Computed values

We ran LDA on rock-salt CaO [Fm-3m] and found that its highest Γ-point phonon frequency of the simulation cell is 394.4 1/cm. When GeSe4Sn3 [#6] (-1.5% [010] uniaxial strain) is calculated with r2SCAN+rVV10 (remark: without LO-TO splitting), the highest-frequency Γ mode without LO–TO splitting is 212 1/cm. We ran r²SCAN on Ca3F2Sn [#63] (remark: without LO-TO splitting) and found that its highest-frequency Γ mode without LO–TO splitting is 407 1/cm. When AlIn2Sc [#119] is calculated with PBEsol, the elastic constant C13 is 40.70 GPa, the elastic constant C33 is 131.4 GPa, the elastic constant C44 is 44.30 GPa, the ν_VRH is 0.238, the polycrystalline longitudinal sound velocity is 4.747 km/s and the polycrystalline transverse sound velocity is 2.782 km/s. When CdHg2S4Zn [#160] is calculated with PBEsol (remark: doubtful), the directionally averaged lattice thermal conductivity κL at 300 K is 1.681 W/(m K), the 300 K lattice thermal conductivity (LTC) transverse to the c axis is 1.967 W/(m K), the lattice thermal conductivity in the c direction at 300 K is 1.110 W/(m K) and the directionally averaged lattice thermal conductivity at 300 K without isotope scattering is 1.699 W/(m K). When Hg4SSe3 [#156] is calculated with PET-OMAD-S (machine-learned potential), the volume is 27.9 Å^3/atom. We ran r²SCAN on Cd7HgSe8 [#156] and found that its ΔEf is -0.70 eV/atom. As measured, LiGaSe2 (I-42d) has a band gap of 3.4 eV (powder, optical band gap). When LiGaSe2 [I-42d] is calculated with CAM-B3LYP+SOC, the computed Eg^dir is 5.630 eV. When AlBeN2PSi [#9] is calculated with HSE06, the computed band-gap energy is 2.23 eV. We ran PBEsol on MoCo2 [Immm] (+2% biaxial strain in the (001) plane) (remark: without LO-TO splitting) and found that its highest-frequency Γ mode without LO–TO splitting is 240 1/cm. When CN2Na2 [#12] is calculated with PBEsol, the ΔEf is -0.48 eV/atom. When NiTeZn [#216] is calculated with PBEsol, the lowest optical phonon frequency at Γ (imaginary shown as negative) is 139.5 1/cm. We ran LDA on Pb2SiGeC2 [P3m1] and found that its ΔEf is 0.80 eV/atom. In experiments on Ge (Fd-3m), the volume is 22.63 Å³/atom (diffraction). When Ge [#63] is calculated with MS-PBEl, the volume is 19.0 Å^3/atom. When Hf3SSe5 [#156] (2 GPa) is calculated with r2SCAN+D3(BJ), the lattice parameter a is 3.696 angstrom, the cell length c is 17.82 angstrom, the crystal density is 7.579 g/cm³, the average nearest-neighbor distance ⟨dNN⟩ is 2.626 angstrom and the mean distance between the hafnium site and the 6 closest atoms is 2.633 angstrom. We ran LDA+SOC on Ta4Nb2V [Cmmm] and found that its density of states within about 0.4 eV of the Fermi energy is 1.067 states/eV per atom.